1. CePmCl5 [P21/m]: r2SCAN+U Ce site magnetic moment without the 4f moments on Pm 1.23 Bohr magnetons, site moments without the 4f moments of Pm (Pm) 0.16 μB
2. K3CuF6 [P-1]: r2SCAN meta-GGA electron occupation of the 3p subshell per potassium atom 6.0, barycentre of the filled part of the K 3p band referenced to the valence band edge Ev -10.06 eV, electron occupation of the 3d subshell per copper atom 8.7, barycentre of the filled part of the Cu 3d band referenced to the valence band edge Ev -2.96 eV, electron occupation of the 2p subshell per fluorine atom 5.7, barycentre of the filled part of the F 2p band referenced to the valence band edge Ev -1.59 eV
3. PuHCl5 [C2/c]: r2SCAN+rVV10 shifted to the HSE06 gap calculated onset–gap separation (E_onset − E_gap) 0.11 eV, energy at which direct absorption first reaches 10 per micrometre 3.28 eV, α_direct at λ = 589 nm 0.00 per μm, photovoltaic efficiency limit of a 0.5 μm film from direct optical transitions 11.7 %
4. ScRhPdCu [Pmmm]: r2SCAN meta-GGA formation energy per atom -0.7 eV per atom
5. K2TeF6 [P42/mnm]: r2SCAN meta-GGA E_hull 76 meV per atom, energy of cohesion 3.61 eV per atom, calculated density 2.93 g/cc, formation energy E_f calculated with spin–orbit coupling (SOC) -2.577 eV per atom
6. Pd2TiIn [P4/mmm]: r2SCAN meta-GGA magnitude of the Ti quadrupole coupling constant 9.09 MHz, highest-frequency Ti NQR line 1.95 MHz, Vzz(In) -14.2 ×10²¹ V/m², ηQ(In) 0.00, magnitude of the In quadrupole coupling constant 264 MHz, highest-frequency In NQR line 44.0 MHz
7. Sc2Pt3Cu2 [C2/m]: r2SCAN meta-GGA Vzz(Sc) 2.67 ×10²¹ V/m², ηQ(Sc) 0.06, magnitude of the Sc quadrupole coupling constant 14.2 MHz, highest-frequency Sc NQR line 3.04 MHz, Vzz(Cu) 3.00 ×10²¹ V/m², ηQ(Cu) 0.97
8. CaRhGa [P4/nmm]: r2SCAN meta-GGA cell volume per atom 21 Å3/atom
9. LiY2Ti2O5S2 [Immm]: r2SCAN meta-GGA magnitude of the S quadrupole coupling constant 3.40 MHz, highest-frequency S NQR line 1.71 MHz
10. Ba3YPd2O9 [P63/mmc]: r2SCAN meta-GGA mean Pd spin moment together with the spin it induces in its surroundings 0.46 Bohr magnetons
11. Ti2Cr [I4/mmm]: r2SCAN meta-GGA absorption cross section per particle volume (C_abs/V) for a small sphere immersed in water, 400 to 700 nm 13 μm²/μm³, absorption cross section per particle volume (C_abs/V) for a small sphere immersed in water, 700 to 1350 nm 4.2 μm²/μm³
12. Pd8InSb2 [C2/m]: r2SCAN meta-GGA rigidity modulus 33.6 GPa, Young's modulus 93.4 GPa, Poisson's ratio σ 0.39, calculated density 10.9 g/cc, bulk modulus 138 GPa, universal anisotropic index 1.3
13. CuSeO4·5H2O [P-1]: r2SCAN+U+rVV10 E_hull 0.0 meV per atom, calculated density 2.69 g/cc; vs experiment: density 2.559 g/cm³ (triclinic)
14. Rb2CrSe2 [Ibam]: r2SCAN+rVV10 shifted to the HSE06 gap static refractive index n(0) 2.01, high-frequency dielectric constant 4.06, optical constant n at 589 nm 2.23, long-wavelength Δn 0.149, Δn at 589 nm 0.201, energy at which direct absorption first reaches 1 per micrometre 2.19 eV
15. FePd2Te6 [C2/m]: r2SCAN+rVV10 Vzz(Fe) -7.04 ×10²¹ V/m², ηQ(Fe) 0.25, Vzz(Pd) 1.54 ×10²¹ V/m², ηQ(Pd) 0.77, magnitude of the Pd quadrupole coupling constant 24.6 MHz, highest-frequency Pd NQR line 6.76 MHz
16. Rb(NH3)2I [C2/c]: r2SCAN+rVV10 me* 0.40 m₀
17. YInBi2 [P4/mmm]: r2SCAN+rVV10 N(EF) with SOC 0.51 per eV per atom
18. Pd8SnAs2 [P-1]: r2SCAN meta-GGA incompressibility 157 GPa
19. Hf2TiS6 [C2/m]: r2SCAN + spin-orbit coupling spin-orbit-induced spin splitting in the valence band 0.00 meV, valence-band spin-splitting coefficient α 0.00 eV Å, conduction-band spin splitting Δc 0.00 meV, spin-splitting parameter α of the conduction band 0.00 eV Å
20. C7H7N2NdO8 [P-1]: r2SCAN+rVV10 incompressibility 31 GPa
21. C15H13Br2CoN5S [P-1]: r2SCAN+rVV10 Vzz(Co) 4.22 ×10²¹ V/m², ηQ(Co) 0.69, magnitude of the Co quadrupole coupling constant 42.8 MHz, highest-frequency Co NQR line 8.71 MHz, Vzz(S) 22.1 ×10²¹ V/m², ηQ(S) 0.25
22. TiNbGe2Sb2 [P4mm]: r2SCAN meta-GGA optical dielectric constant (real part, 633 nm) 23, ε″(633 nm) 21
23. LuAlO3 [Pnma]: r2SCAN meta-GGA hole mass along the b-axis 2.6 m₀, mh* along a 3.6 m₀, mh* along c 4.8 m₀
24. C16H4F10N4 [P-1]: r2SCAN+rVV10 cell volume per atom 10 Å3/atom; vs experiment: volume 10.82 Å³/atom (100 K, diffraction)